| Compound | Symmetry | Case | Theory | Remark | Result | measured |
|---|---|---|---|---|---|---|
| Si3GeN4O2 | P1 | - | DFT-r2SCAN | - | E_mix (ref. Ge2N2O and Si2N2O, both Cmc21) 2.144 meV atom⁻¹ | - |
| tetragonal γ-LiAlO2 | - | (0 0 1) surface, 4.7 Å film | PBE0@PBE | - | calculated bandgap energy 5.87 eV | - |
| AlCu | P-6m2 | (11-20) surface, 7.0 Å film | PET-MAD-S 1.6 (machine-learned potential) | - | surface energy per unit area 1.35 J m-2 | - |
| GeSiO4 | I41md | (110) surface, 8.6 Å film | DFT-PBE | doubtful: it includes the strain energy of another functional's geometry | surface energy per unit area 0.79 J m-2 | - |
| Sn3SiGe2C6 | Cm | (010) surface, 10.2 Å film | DFT-PBE | - | calculated min. direct gap 0.701 eV | - |
| Ge3Si3N8 | C2 | germanium-site aluminum (Al_Ge) (site 1 of 2), 1 in 6 | RPBE | - | total spin moment m_s of the cell 1 μB; highest spin moment of any atom 0.130 μB | - |
| PtTe2 | P-3m1 | (11-20) surface, 4.1 Å film | DFT-PBEsol | - | workfunction 4.18 eV | PtTe2 (1T, P-3m1): work function 4.65 eV (single crystal, (001) face, ultraviolet photoelectron spectroscopy) |
| LuY2Ni3Sb3 | P3m1 | - | DFT-PBE | - | bulk elastic modulus 93 GPa | - |
| CaCuP | P63/mmc | (11-20) surface, 8.1 Å film | rev-vdW-DF2 | - | calculated min. direct gap 0.663 eV | - |
| SnGeSe3S | P1 | - | DFT-PBEsol | - | hole eff. mass (directional harmonic avg.) 0.386 m_0; E_mix (ref. SnGeS4 and SnGeSe4, both I-4) 1.758 meV atom⁻¹ | - |
| Ni2Si | Fm-3m | (110) surface, 9.4 Å film | DFT-PBE | - | calculated bandgap energy 0.00 eV | bulk Ni2Si (Pnma): band gap 0 eV (metallic, no gap) |
| NbO | Pm-3m | - | DFT-PBEsol | - | E_f -2.12 eV per atom | formation enthalpy -405.8 kJ/mol (298 K) |
| CsHgSb | P63/mmc | antimony-site germanium (Ge_Sb), 1 in 8 | WC | - | substitutional energy 1.01 eV | - |
| ZrPtSe3Te | P3m1 | neutral selenium-on-platinum antisite (Se_Pt), 24-atom cell, from the pure elements | DFT-PBEsol | doubtful: it includes the strain energy of another functional's geometry | defect formation energy 1.47 eV | - |
| CsCl-type AlRu | - | (1 1 0) surface, 6.4 Å film | DFT-PBE | - | surface energy per unit area 2.24 J m-2 | - |
| α-ZrSi | Pnma | (0 0 1) surface, 7.9 Å film | DFT-PBEsol | - | avg. NN distance r_NN 2.550 Å; slab thickness between the outermost nuclei 6.766 Å; minimum distance between any two atoms 2.409 Å | - |